PET-OMAD-S (machine-learned potential) run on cubic Li2CdSi (lithium cadmium silicide) (F-43m, no. 216) finished: cell volume per atom = 15.6 Å^3/atom
PET-MAD-S 1.6 (machine-learned potential) run on Ta (Im-3m), +0.5% biaxial strain in the (111) plane finished: cell volume per atom = 18.2 Å^3/atom [experimental value: unstrained Ta (Im-3m): volume = 18.01 Å³/atom (diffraction)]